Simulation summary

When In3As2Sb (Immm) (+3% biaxial strain in the (001) plane) is calculated with DFT-PBEsol, the mean atomic volume is 24.9 Å3/atom.
When Li4RhAg3 intermetallic (R-3m) is calculated with DFT-PBEsol, the E_f is -0.11 eV per atom.
We ran vdW-DF3-opt1 on Sr2PdAg (Fm-3m) and found that its D(E) averaged from about 0.2 eV below to about 0.2 eV above EF is 0.513 states/eV per atom and its average Fermi velocity is 6.183 10⁵ m/s.
We ran hybrid DFT (HSE06) on potassium tetratitanate (C2/m) (at 4 GPa) and found that its calculated energy band gap is 4.96 eV. Experimentally, K2Ti4O9 (C2/m) at ambient pressure has a band gap of 3.54 eV (optical absorption edge).
When Cs2RuCl2Br4 (I4/mmm) is calculated with BLYP, the D(E) averaged from about 0.2 eV below to about 0.2 eV above EF is 0.736 states/eV per atom, the spin polarization near the Fermi level is -99.97 % and the max. atomic spin moment ms is 1.357 Bohr magnetons.
When ZrSnPt2Se8 (P1) (-1% biaxial strain in the (001) plane) is calculated with GW (G0W0 from r2SCAN), the calculated lowest direct bandgap is 1.366 eV.
When TaAg (Pm-3m) (on the lattice of TaRu) is calculated with DFT (r2SCAN), the calculated energy band gap is 0.00 eV.
We ran MS2 on MnPd6In intermetallic (P4/mmm) and found that its mean atomic volume is 15.0 Å3/atom.
We ran DFT-PBEsol on Ru3Co2Ga5 (R-3m) and found that its density is 10.08 g/cm^3, its mean NN distance is 2.520 Å, its cell parameter a is 4.152 Å, its lattice constant c is 25.48 Å and its avg. 1NN shell distance (Ga site) is 2.635 Å.
We ran r2SCAN+rVV10 on Pd5ZnBi intermetallic (P4/mmm) (+1% biaxial strain in the (001) plane) (remark: doubtful) and found that its D(E) averaged from about 0.2 eV below to about 0.2 eV above EF is 0.551 states/eV per atom.
We ran vdW-DF-cx on Nb2Co3NiSi4 (P-4m2) (remark: doubtful: it includes the strain energy of another functional's geometry) and found that its E_f is -0.56 eV per atom.
We ran hybrid DFT (HSE06) on Sc6SnGeN (F-43m) and found that its calculated energy band gap is 0.00 eV.
We ran MEAM (force field) on V11Co intermetallic (Immm) and found that its B0 is 158 GPa.
We ran GFN1-xTB (tight binding) on Pt7Ag (Fm-3m) and found that its mean atomic volume is 17.3 Å3/atom.
We ran hybrid DFT (HSE06) on Ir7Zn intermetallic (Fm-3m) and found that its E_f is -0.06 eV per atom.
We ran OFR2 on AlB3Sb4 (R3m) and found that its D(E) averaged from about 0.2 eV below to about 0.2 eV above EF is 0.099 states/eV per atom.
When CaCuBi intermetallic (P63mc) is calculated with DFT-PBEsol, the vt (polycrystal) is 2.147 km/s and the Debye temperature from elastic constants is 249.3 K.
When Co2CuIn4 (C2/m) is calculated with DFT-PBEsol, the E_f is 0.19 eV per atom.
When SnC2N2Se2 (P-1) is calculated with hybrid DFT (HSE06), the calculated energy band gap is 2.85 eV.
We ran LAK on Sc2VPO8 (I-4m2) (at 6 GPa) and found that its electron effective mass is 1.65 m0.
When niobium tungsten zirconium sulfide (NbWZr2S8) (P3m1) is calculated with rVV10, the D(E) averaged from about 0.4 eV below to about 0.4 eV above EF is 0.364 states/eV per atom.
When PtBr2I2 (Cmmm) is calculated with HSE06+D3(BJ), the calculated lowest direct bandgap is 1.166 eV.
We ran rVV10 on C6H16Ga2Cl4N2 (P-1) and found that its mean atomic volume is 11.2 Å3/atom.
We ran DFT (LDA) on TlAt (Fm-3m) and found that its mh* (harmonic average over directions) is 0.331 m0, its isotropic shear modulus μ (Hill approximation) is 8.70 GPa, its VRH-averaged elastic modulus E is 23.04 GPa, its elastic stiffness coefficient c11 is 57.59 GPa and its elastic stiffness coefficient c12 is 3.88 GPa.